Simulation summary

Within PET-OMat-S (machine-learned potential), Au5Y2P2 [P4/mmm] is found to have a formation energy of -0.50 eV per atom.
FeMn2Ba3O9 [P3m1] was studied in DFT (PBEsol), where its formation energy equals -2.12 eV per atom.
Sc6SnGeS4 [C2/m] was studied in DFT (PBEsol), where its formation energy equals -1.56 eV per atom.
ordered Sn0.25Ge0.75Se0.5Te0.5 [R3m] was studied in rev-vdW-DF2, where its formation energy equals -0.22 eV per atom.
Within r2SCAN meta-GGA, AlZnAgPd [F-43m] is found to have a formation energy of -0.40 eV per atom.
Within PET-MAD-S 1.6 (machine-learned potential), Al2B5N4P3 [R3m] (remark: doubtful: it includes the strain energy of another functional's geometry) is found to have a formation energy of -0.45 eV per atom.
Within r2SCAN-L, Pt3YGe [P4mm] is found to have a formation energy of -0.90 eV per atom.
ferrous selenate (FeSeO4) [Cmcm] was studied in HSE06 hybrid DFT (remark: not the ground state; doubtful: it relaxed to a cell whose proportions differ from the given one's by over 8%), where its formation energy equals -0.90 eV per atom.
Within HSE06 hybrid DFT, CuGe2P3 [Imm2] is found to have a formation energy of -0.13 eV per atom.
Within DFT (PBEsol), NbScY2O7 [Cmcm] is found to have a formation energy of -3.33 eV per atom.
Within RPA@r2SCAN, AlHfS2 [R-3m] is found to have a formation energy of -1.15 eV per atom.
Within DFT-LDA, KInAs [C2/m] (remark: doubtful: it includes the strain energy of another functional's geometry) is found to have a formation energy of -0.44 eV per atom.
Within LAK, YBi2S4Cl [C2/m] (remark: doubtful: it includes the strain energy of another functional's geometry) is found to have a formation energy of -1.19 eV per atom.
ordered InP0.375Sb0.625 [Cm] (Cm-type order, 42% pairs of dissimilar atoms) was studied in r2SCAN meta-GGA, where its formation energy equals -0.25 eV per atom.
Sc2RuCu [Fm-3m] was studied in r2SCAN meta-GGA, where its formation energy equals -0.49 eV per atom.
Cu7Fe [Fm-3m] was studied in DFT (PBEsol), where its formation energy equals 0.12 eV per atom.
ordered W0.5Mo0.5S0.5Se1.5 [C2/m] was studied in rev-vdW-DF2, where its formation energy equals -0.71 eV per atom.
RbClF [I4/mmm] was studied in TM, where its formation energy equals -1.93 eV per atom.
Pt2Ni3Co3 [R3m] was studied in r2SCAN meta-GGA, where its formation energy equals -0.01 eV per atom.
Within DFT (PBEsol), NiPt4RuSi4 [Amm2] is found to have a formation energy of -0.61 eV per atom.
Within MS-B86bl, Ru5WSi4 [P4/mmm] is found to have a formation energy of -0.57 eV per atom.
Zn2Hg2SnS5 [C2221] was studied in DFT-LDA (remark: doubtful: it includes the strain energy of another functional's geometry), where its formation energy equals -0.49 eV per atom.
AlNi4Y2Ge3 [P-4m2] was studied in SevenNet-0 (machine-learned potential), where its formation energy equals -0.74 eV per atom.
Ni2Ge [P-62m] was studied in MACE-MPA-0 (machine-learned potential) (remark: doubtful: it relaxed to a cell whose proportions differ from the given one's by over 8%), where its formation energy equals -0.30 eV per atom. Experimentally, Ni2Ge (Pnma) has a formation enthalpy of -111 kJ/mol, or -0.383 eV/atom.
ordered BaAuAs0.5Sb0.5 [P-6m2] was studied in DFT-LDA (remark: doubtful: it includes the strain energy of another functional's geometry), where its formation energy equals -0.94 eV per atom.
Pt2ZrSSe5 [Cm] was studied in PET-OMAD-S+D3(BJ) (machine-learned potential) (remark: doubtful: it relaxed to a cell whose proportions differ from the given one's by over 8%), where its formation energy equals -0.71 eV per atom.
Within mBEEF, germanium(II) telluride (GeTe) [Pmma] (remark: doubtful: it includes the strain energy of another functional's geometry) is found to have a formation energy of -0.02 eV per atom. In experiments on GeTe (R3m), the formation enthalpy is -49.5 kJ/mol, or -0.2565 eV/atom (powder, 298 K).
Within LAK, ZrHf2SiO8 [P-42m] is found to have a formation energy of -3.65 eV per atom.
Within MACE-MPA-0 (machine-learned potential), PtAu2Cu4 [Cmmm] is found to have a formation energy of -0.04 eV per atom.
Within PET-OMat-S (machine-learned potential), CuPbSiP3 [Cm] is found to have a formation energy of 0.01 eV per atom.
Within WC, FeRuBa2O6 [Fm-3m] (remark: doubtful: it includes the strain energy of another functional's geometry) is found to have a formation energy of -1.92 eV per atom.
CuCo9WTi [R3m] was studied in DFT (PBEsol), where its formation energy equals -0.04 eV per atom.